formula & symmetry & case & functional & remark & highest phonon wavenumber at q = 0 (without LO–TO splitting) [cm⁻¹] & measured \\
\hline
Mg$_2$SrBr$_6$ & P-62m, #189 & - & DFT (PBEsol) & without LO-TO splitting & 229 & - \\
MoNi$_2$ & Cmcm, #63 & - & DFT (PBEsol) & without LO-TO splitting & 294 & - \\
Cu$_2$InScO$_4$ & C2/m, #12 & - & DFT (PBEsol) & without LO-TO splitting & 676 & - \\
CsNa$_2$BiBr$_6$ & R3, #146 & biaxial ε$_∥$ = +2.4%, (0001) plane & r2SCAN meta-GGA & without LO-TO splitting & 163 & - \\
Rb$_3$ZnF$_6$ & P-1, #2 & in the K$_3$ZnF$_6$ lattice & PET-MAD-S 1.6 (machine-learned potential) & without LO-TO splitting & 545 & - \\
Cu$_2$ZrCl$_6$ & R3, #146 & - & rVV10 & without LO-TO splitting & 309 & - \\
LiTiRhPb & F-43m, #216 & at a pressure of 2.5 GPa & r2SCAN meta-GGA & without LO-TO splitting & 390 & - \\
TiAlC$_2$ & P-6m2, #187 & - & PET-OMat-S (machine-learned potential) & without LO-TO splitting & 656 & - \\
TiZnAl & P-6m2 & - & r2SCAN meta-GGA & without LO-TO splitting & 363 & - \\
Be3N2 & P63/mmc & - & DFT (PBEsol) & without LO-TO splitting & 1107 & - \\
TiNbGeC & P-3m1 & - & PET-OMat-S (machine-learned potential) & without LO-TO splitting & 625 & - \\
Rb5K3S4 & Pm & - & r2SCAN meta-GGA & without LO-TO splitting & 199 & - \\
Pt$_3$Ga & Pm-3m, #221 & in the Pt$_3$Sn lattice & r2SCAN meta-GGA & without LO-TO splitting & 150 & - \\
ordered Ga$_{2.5}$Al$_{0.5}$NP$_2$ & P3m1, #156 & in the Ga$_5$AlN$_2$As$_4$ lattice & r2SCAN meta-GGA & without LO-TO splitting & 591 & - \\
V$_3$Se$_2$ & I4/mmm, #139 & - & r2SCAN+D3(BJ) & without LO-TO splitting & 375 & - \\
W2Al & I4/mmm & - & MACE-MPA-0 (machine-learned potential) & without LO-TO splitting & 312 & - \\
CaAgSn$_3$ & I4mm, #107 & - & PET-OMat-S (machine-learned potential) & without LO-TO splitting & 178 & - \\
2H-Ge & - & (11-20) biaxial strain, ε$_∥$ = +2.4%, ε$_⊥$ = 0 & Tersoff (force field) & without LO-TO splitting & 317 & unstrained Ge (4-layer polytype, P63/mmc): highest zone-centre phonon 299 cm⁻¹ (powder, Raman) \\
Hf$_2$C & P-3m1, #164 & in the Ta$_2$C lattice & HSE06 hybrid DFT & without LO-TO splitting & 666 & - \\
Ga2AlP2As & P-3m1 & at 4.5 GPa & r2SCAN meta-GGA & without LO-TO splitting & 305 & - \\
cubic WC & - & in the TiC lattice & DFT (PBEsol) & without LO-TO splitting & 472 & - \\
Cs$_2$CaI$_4$ & I4/mmm, #139 & biaxial ε$_∥$ = +0.8%, (001) plane & DFT (PBEsol) & without LO-TO splitting & 183 & - \\
PbHgS$_2$ & P3m1, #156 & - & r2SCAN meta-GGA & without LO-TO splitting & 268 & - \\
VMnGa & I4mm, #107 & - & PET-OMat-S (machine-learned potential) & without LO-TO splitting & 312 & - \\
CsKNb2O6 & R3m & - & r2SCAN+D3(BJ)-ATM & without LO-TO splitting & 861 & - \\
BaCaNi & P2$_1$/m, #11 & uniaxial strain ε = -2% along [100] & DFT (PBEsol) & without LO-TO splitting & 184 & - \\
AlB2-type ZrB2 & P6/mmm & +4.5% shear strain between [11-20] and [1-100] & r2SCAN meta-GGA & without LO-TO splitting & 833 & - \\
ordered CdSnS$_{1.5}$Se$_{0.5}$ & Cm, #8 & in the Sn$_2$Pb$_2$S$_3$Se lattice & r2SCAN meta-GGA & without LO-TO splitting & 262 & - \\
ordered Ga$_{0.5}$Al$_{0.5}$N & P4/mmm, #123 & uniaxial strain ε = +3% along [100] & r2SCAN meta-GGA & without LO-TO splitting & 696 & - \\
ordered In$_{0.5}$Ga$_{0.375}$Al$_{0.125}$Sb & P-4m2, #115 & - & DFT (PBEsol) & without LO-TO splitting & 310 & - \\
Cd$_6$Te$_5$Se & Cm, #8 & biaxial ε$_∥$ = +2.25%, (010) plane & MACE-MPA-0 (machine-learned potential) & without LO-TO splitting & 153 & - \\
Na$_3$Cd$_2$Cl$_7$ & I4/mmm, #139 & - & r2SCAN+D3(BJ) & without LO-TO splitting & 294 & - \\